Simulation summary

| compound | space group | case | method | remark | result | measured |
|---|---|---|---|---|---|---|
| Sn6Ge3Si | R3m | -0.8% biaxial strain in the (0001) plane | rSCAN | - | density of states within about 0.2 eV of the Fermi energy 0.123 states/eV per atom | - |
| Ni3Fe | R-3m | - | r²SCAN | - | density of states within about 0.2 eV of the Fermi energy 0.916 states/eV per atom; average electron speed at the Fermi level 3.489 10⁵ m/s; spin polarization ratio near the Fermi energy -70.02 %; maximum atom-resolved spin moment 2.788 μ_B | Ni3Fe (Pm-3m): ordered moment = 2.97 μB (for Fe, neutron diffraction) |
| Fe7Pd | Im-3m | - | WC | - | density of states within about 0.2 eV of the Fermi energy 1.054 states/eV per atom; spin polarization ratio near the Fermi energy 3.98 %; maximum atom-resolved spin moment 2.456 μ_B | - |
| Janus PtSSe | P3m1 | +2.4% biaxial strain in the (0001) plane, other dimensions held | DFT-LDA | doubtful | density of states within about 0.2 eV of the Fermi energy 0.169 states/eV per atom | - |
| B2 CoGa | Pm-3m | - | r²SCAN | - | density of states within about 0.2 eV of the Fermi energy 0.523 states/eV per atom | - |
| GeAs2S2Te2 | I-4m2 | - | r²SCAN | - | density of states within about 0.2 eV of the Fermi energy 0.265 states/eV per atom | - |
| PbGe2C | P3m1 | at 4 GPa | SCAN | - | density of states within about 0.2 eV of the Fermi energy 0.426 states/eV per atom; average electron speed at the Fermi level 7.807 10⁵ m/s | - |
| TiSnS3Te | P3m1 | -0.5% biaxial strain in the (0001) plane | LAK | doubtful | density of states within about 0.2 eV of the Fermi energy 0.153 states/eV per atom | - |
| Pd3IrPt2Ge3 | Pm | +3% biaxial strain in the (010) plane, other dimensions held | GGA-PBE | - | density of states within about 0.2 eV of the Fermi energy 0.335 states/eV per atom | - |
| MnNi2Ge2 | Cmcm | -1% biaxial strain in the (100) plane | DFT-LDA | doubtful | density of states within about 0.2 eV of the Fermi energy 1.434 states/eV per atom; strain energy 1.760 meV atom⁻¹; avg. in-plane stress (+ = tension) -2.065 GPa | - |
| PdNi2 | Immm | +0.75% uniaxial strain along [001] | AM05 | - | density of states within about 0.2 eV of the Fermi energy 1.757 states/eV per atom; average electron speed at the Fermi level 2.245 10⁵ m/s; spin polarization ratio near the Fermi energy -82.40 %; maximum atom-resolved spin moment 0.749 μ_B | - |
| ScCoO3 | P4mm | at 3 GPa | WC | - | density of states within about 0.2 eV of the Fermi energy 0.470 states/eV per atom; maximum atom-resolved spin moment 1.385 μ_B | - |
| NiAl2 | I4/mmm | +2.25% shear strain between [001] and [100] | PW91 | - | density of states within about 0.2 eV of the Fermi energy 0.256 states/eV per atom; average electron speed at the Fermi level 8.171 10⁵ m/s; strain energy 2.286 meV atom⁻¹; shear component of the stress tensor 2.453 GPa | - |
| MnFeNi | I4mm | +0.75% biaxial strain in the (001) plane | GGA-PBEsol | doubtful | density of states within about 0.2 eV of the Fermi energy 1.398 states/eV per atom; spin polarization ratio near the Fermi energy 4.25 %; maximum atom-resolved spin moment 0.322 μ_B; strain energy 26.79 meV atom⁻¹ | - |
| Ba2FeTaO6 (barium iron tantalate) | P4/mmm | +4.5% shear strain between [001] and [110] | LDA+U | - | density of states within about 0.2 eV of the Fermi energy 0.045 states/eV per atom; spin polarization ratio near the Fermi energy 25.80 %; maximum atom-resolved spin moment 4.136 μ_B | - |
| BiVS4 | P2/m | -0.75% uniaxial strain along [010] | PBE+D3(BJ) | doubtful: the average over energy may be far from the value at the Fermi level itself, and can even change the other way | density of states within about 0.2 eV of the Fermi energy 0.345 states/eV per atom | - |
| InPbSi | P63/mmc | - | GGA-PBE | - | density of states within about 0.2 eV of the Fermi energy 0.562 states/eV per atom | - |
| LiCaAlP2 | Pmmm | -2.25% biaxial strain in the (001) plane | r²SCAN | - | density of states within about 0.2 eV of the Fermi energy 0.474 states/eV per atom | - |
| PtNi5Si3 | Amm2 | -2.4% biaxial strain in the (001) plane | GGA-PBEsol | - | density of states within about 0.2 eV of the Fermi energy 0.274 states/eV per atom; strain energy 9.585 meV atom⁻¹; avg. in-plane stress (+ = tension) -5.484 GPa | - |
| AgO (silver(II) oxide) | P42/mmc | - | DFT-LDA | - | density of states within about 0.2 eV of the Fermi energy 0.440 states/eV per atom; average electron speed at the Fermi level 3.605 10⁵ m/s | - |
| Ga2SSeTe | - | ultrathin sheet, on the lattice of Sb2SSeTe | DFT-LDA | - | density of states within about 0.2 eV of the Fermi energy 0.509 states/eV per atom | - |
| Rh2AgCu3 | Pm | - | GGA-PBEsol | - | density of states within about 0.2 eV of the Fermi energy 0.812 states/eV per atom | - |
| Cr3Ga | Pm-3n | - | GGA-PBEsol | - | density of states within about 0.2 eV of the Fermi energy 0.665 states/eV per atom | - |
| CuAl4 | Ccce | at 2.5 GPa | r²SCAN | - | density of states within about 0.2 eV of the Fermi energy 0.293 states/eV per atom | - |
| InB4P5 | R3m | - | rev-vdW-DF2 | doubtful | density of states within about 0.2 eV of the Fermi energy 0.196 states/eV per atom | - |
| V4CN3 | Pmmm | - | GGA-PBE | - | density of states within about 0.2 eV of the Fermi energy 0.746 states/eV per atom | - |
| Fe2ZrSi2 | I4/mmm | -2.4% biaxial strain in the (001) plane | rev-vdW-DF2 | - | density of states within about 0.2 eV of the Fermi energy 0.932 states/eV per atom; avg. in-plane stress (+ = tension) -6.517 GPa | - |
| Re3S5Se | - | ultrathin sheet | GGA-PBE | - | density of states within about 0.2 eV of the Fermi energy 0.316 states/eV per atom | - |
| LiWO3 | Pm-3m | - | r²SCAN | - | density of states within about 0.2 eV of the Fermi energy 0.197 states/eV per atom | - |
| cubic zirconium carbide | - | - | GGA-PBE | - | density of states within about 0.2 eV of the Fermi energy 0.154 states/eV per atom; average electron speed at the Fermi level 5.605 10⁵ m/s; G_Hill 163.5 GPa; VRH Young's modulus 394.1 GPa; elastic stiffness coefficient c11 462.2 GPa; elastic stiffness coefficient c12 103.3 GPa | shear modulus = 162 GPa (298 K), Young's modulus = 400 GPa (B1), C11 = 472 GPa (cubic, single crystal, 298 K), C12 = 98.7 GPa (single crystal, 298 K, carbon-deficient, ZrC0.89 to ZrC0.94) |
| Ni6As2P | P-6 | +1.5% biaxial strain in the (0001) plane | DFT-LDA | doubtful: the k-mesh, or the interpolation on it, may be too coarse | density of states within about 0.2 eV of the Fermi energy 0.665 states/eV per atom | - |
| MgCu2-type ThRu2 | - | - | SCAN | doubtful: the average over energy may be far from the value at the Fermi level itself, and can even change the other way | density of states within about 0.2 eV of the Fermi energy 1.123 states/eV per atom | - |